First-principles data

Formula  Space group  Functional  Result  lab value
ThNiPt2 intermetallic  Pnma  r²SCAN  volume 17.9 Å³ per atom  -
sodium silver mercury fluoride NaAgHg2F6  R3  r²SCAN  density 7.25 g/cm³; energy above competing phases 31 meV/atom; cohesive energy 2.77 eV/atom  -
K2TiTeO6  R3  GGA-PBE  density 3.78 g/cm³; cohesive energy 4.73 eV/atom  -
beryllium telluride BeTe  P-3m1  r²SCAN  density 4.59 g/cm³; energy above competing phases 98 meV/atom; cohesive energy 3.40 eV/atom  BeTe (F-43m): cohesive energy = 661 kJ/mol (heats of formation); BeTe (zincblende, F-43m): density = 5.09 g/cm³ (calculated density)
CuNb2CS2  P3m1  r²SCAN  magnetic moment 0.00 μB per atom  -
silver cadmium iron sulfide Ag3Cd2Fe3S8  Cc  r2SCAN+rVV10  calculated least direct gap 0.78 eV  -
rubidium magnesium titanium oxide Rb2MgTi5O12  Imm2  r2SCAN+rVV10  calculated least direct gap 3.40 eV  -
potassium lutetium sulfide KLuS2  R-3m  HSE  magnetic moment 0.00 μB per atom  -
KGeBr3  Cmcm  r2SCAN+rVV10  shear modulus 13 GPa; Young's modulus 33 GPa  -
hafnium titanium hydride HfTiH6  Pmna  r²SCAN  formation energy -0.27 eV per atom  -
potassium nickel selenide KNi2Se2  I4/mmm  GGA-PBEsol  logarithmic mean energy of the phonons that couple 9.0 meV; London penetration depth without defects 80 nm; coherence length without defects 50 nm; spread of the superconducting gap over the Fermi surface 38 %; product of λ and the phonons' mean square energy 121 meV²  -
Na2Ti(BO3)2  R-3m  r2SCAN+rVV10  density 3.09 g/cm³; energy above competing phases 18 meV/atom; cohesive energy 6.06 eV/atom  -
Hf5GeC4  P63/mmc  GGA-PBE  shear modulus 139.8 GPa; Young's modulus 338 GPa  -
Tl3SbTe3  R3m  HSEsol  formation energy -0.22 eV per atom  -
cadmium iron indium sulfide CdFeInS4  P3m1  r²SCAN  gain of the lowest order found, collinear or not, over the try's own 1.7 meV per magnetic atom; gain of a non-collinear order with the crystal held 20.5 meV per magnetic atom; angle between the nearest spins that lie on no one line 120 °; gain of a non-collinear order over the lowest collinear one 1.7 meV per magnetic atom; gain of a non-coplanar order over the lowest flat or collinear one 0.0 meV per magnetic atom; lead of the lowest order, collinear or not, over parallel spins 348 meV per magnetic atom  -
niobium molybdenum selenide Nb8MoSe  C2/m  r2SCAN+rVV10  magnetic moment 0.00 μB per atom  -
AsOCl3  Cmc21  rev-vdW-DF2  volume 28.1 Å³ per atom  -
Rb2Au7As4  C2  GGA-PBE  density 7.92 g/cm³; energy above competing phases -5 meV/atom; cohesive energy 2.89 eV/atom; states at Fermi level 0.07 per eV per atom  -
NbSeCl3  P2/c  r2SCAN+rVV10  magnetic moment 0.00 μB per atom  -
GeCl2  P42/mnm  HSE  calculated least direct gap 3.05 eV  -
MgTi2N2Cl4  C2/m  r2SCAN+rVV10  magnetic moment 0.00 μB per atom  -
AcHCl2  P63/mmc  optB86b-vdW  magnetic moment 0.00 μB per atom  -
roquesite (CuInS2)  -  r2SCANh  volume 21.2 Å³ per atom  volume = 21.04 Å³/atom (diffraction)
TiMnFe2Co4 intermetallic  I4/mmm  r²SCAN  density 7.80 g/cm³; energy above competing phases 17 meV/atom; cohesive energy 4.80 eV/atom; states at Fermi level 0.23 per eV per atom  -